Calculated properties

ε-dititanium nitride, under biaxial strain of -3% in the (110) plane / DFT (LDA) / volume: 11.3 Å³/atom [observed: unstrained Ti2N (P42/mnm): volume 12.37 Å³/atom (diffraction)]